In the lab, unstrained In (I4/mmm) shows a volume of 26.02 Å³/atom (diffraction). According to PET-OMat-S (machine-learned potential), In [I4/mmm] (-0.8% uniaxial strain along [110]) has an atomic volume of 27.5 Å3/atom.
According to mBEEF, trigonal ordered Mg0.5Zn0.5S [P3m1, trigonal] (at 4 GPa) has an atomic volume of 20.3 Å3/atom.
At the DFT-PBEsol level, rhombohedral Cu3 Hf1 Mn1 Zn1 [R3m, rhombohedral] (remark: not the ground state) shows an atomic volume of 13.5 Å3/atom.
According to PET-OMat-S (machine-learned potential), tetragonal Cs2 K2 S1 Se1 [P4mm, tetragonal] has an atomic volume of 41.7 Å3/atom.
Experimentally, VRh (P4/mmm) has a volume of 13.58 Å³/atom (diffraction). At the DFT (LDA) level, VRh [Cmmm] shows an atomic volume of 12.9 Å3/atom.
According to DFT (r2SCAN), orthorhombic Mg1 O3 Sn1 [Cmcm, orthorhombic] has an atomic volume of 10.8 Å3/atom.
According to MS2, cubic Al1 Li1 Pd1 Zr1 [F-43m, cubic] has an atomic volume of 15.8 Å3/atom.
At the DFT-PBEsol level, rhombohedral Cd1 O3 Pb1 [R-3, rhombohedral] shows an atomic volume of 13.9 Å3/atom.
At the EAM (force field) level, tetragonal Pd2 Ta3 [I4/mmm, tetragonal] (+2% biaxial strain in the (001) plane) shows an atomic volume of 17.5 Å3/atom.
At the rVV10 level, trigonal S4 Se6 Sn4 Ti1 [P3m1, trigonal] (at 4 GPa) shows an atomic volume of 22.8 Å3/atom.
At the DFT (LDA) level, trigonal In3 Pd2 [P-3m1, trigonal] (+2% uniaxial strain along [11-20]) shows an atomic volume of 19.2 Å3/atom.
At the DFT (LDA) level, CuHg2GaTe2S2 [P1] shows an atomic volume of 25.1 Å3/atom.
At the PET-OMat-S (machine-learned potential) level, tetragonal Pt1 Ta1 [P4/nmm, tetragonal] shows an atomic volume of 17.0 Å3/atom.
At the SevenNet-l3i5 (machine-learned potential) level, tetragonal Mo1 Ru1 Ti1 [P4/nmm, tetragonal] shows an atomic volume of 15.2 Å3/atom.
At the SG4 level, orthorhombic Al3 Cu1 La1 [Fmm2, orthorhombic] shows an atomic volume of 19.2 Å3/atom.
According to optB88-vdW, ZrTiTe4 [P2/m] (-2% uniaxial strain along [001]) has an atomic volume of 28.8 Å3/atom.
According to MACE-MPA-0 (machine-learned potential), orthorhombic Ni1 Pt1 Ru2 [Cmmm, orthorhombic] (+2.4% biaxial strain in the (100) plane) has an atomic volume of 14.1 Å3/atom.
According to DFT (r2SCAN), orthorhombic Cu3 Mo4 Pt1 [Cmm2, orthorhombic] has an atomic volume of 14.0 Å3/atom.
According to MS0, orthorhombic Pt4 Sc1 Sr2 Y1 Zn2 [C222, orthorhombic] has an atomic volume of 21.9 Å3/atom.
According to DFT (r2SCAN), triclinic K2 S1 Sb2 Se1 Te2 [P1, triclinic] has an atomic volume of 36.8 Å3/atom.
At the DFT-PBEsol level, YScIn2N4 [P4/mmm] (+2.4% biaxial strain in the (001) plane) shows an atomic volume of 13.1 Å3/atom.
According to DFT (r2SCAN), orthorhombic Au5 Os1 [Cmmm, orthorhombic] has an atomic volume of 16.9 Å3/atom.
According to optB88-vdW, tetragonal Ca1 Ru1 Si2 [P4/mmm, tetragonal] has an atomic volume of 16.6 Å3/atom.
According to DFT-PBEsol, orthorhombic Al2 Ca1 Zn2 [Fmmm, orthorhombic] has an atomic volume of 18.7 Å3/atom.